Calculated properties

| Compound | Space group | Functional | Result | expt. |
|---|---|---|---|---|
| NaPH2Se4 | Fdd2 | DD-r2SCANH with spin-orbit coupling | minimum direct energy gap less the fundamental gap with the dielectric-dependent hybrid DD-r²SCANH 0.11 eV | - |
| Rb2PtSe2 | Immm | r2SCAN+rVV10 | heat of formation -0.9 eV per atom | - |
| BaAg2S2 | I4_1/amd, No. 141 | r2SCAN | conduction-band density of states effective mass 0.97 m0; electron effective mass in the lightest direction 0.35 m0; electron effective mass in the heaviest direction 0.77 m0; vertical energy gap from the conduction band edge to the next band up 0.00 eV; hole DOS mass 1.65 m0; lowest hole effective mass in any crystal direction 0.59 m0 | - |
| B2 YMg | - | r2SCAN | heat of formation -0.1 eV per atom | formation enthalpy = -25.3 kJ/mol (by calorimetry) |
| Cu3AlO2 | P-3m1, No. 164 | rev-vdW-DF2 | heat of formation -1.4 eV per atom | - |
| HfPI | Pmmn, No. 59 | HSE06+D3 | computed band gap 0.4 eV | - |
| Li(NH3)Cl | Cmc2_1, No. 36 | vdW-DF-cx | V/N 12 Å³/atom | - |
| Sr2SnGeO6 | I4/m, No. 87 | r2SCAN | highest hole effective mass in any crystal direction 2.68 m0; energy separation between the highest and second-highest valence bands at the VBM k-point 0.00 eV; minimum CB to CB+1 separation ΔE_min around the CBM 4.07 eV; minimum splitting between the top two valence bands near the VBM 0.00 eV; magnitude of the exchange splitting of the conduction band edge 0.00 eV; energy separation between the VBM and the opposite-spin valence band edge 0.00 eV | - |
| orthoenstatite-type MgGeO3 | - | r2SCAN | ε_inf 3.09; min. optical phonon freq. 59 1/cm; ω_max(Γ) with LO–TO splitting 921 1/cm; Pekar factor 1/ε_∞ − 1/ε_0 0.195 | - |
| NH4Na2I3 | Imm2, No. 44 | r2SCAN+rVV10 | computed band gap 4.2 eV | - |
| PdAg2H2 | P-3m1, No. 164 | PBEsol | logarithmic average phonon frequency ω_log 36.4 meV; clean-limit London penetration depth 34 nm; clean-limit coherence length 797 nm; relative spread of the superconducting gap Δ_k across the Fermi surface 83 %; λ⟨ω²⟩ 2133 meV² | - |
| Mg2RhP | P63/mmc | r2SCAN | heat of formation -0.4 eV per atom | - |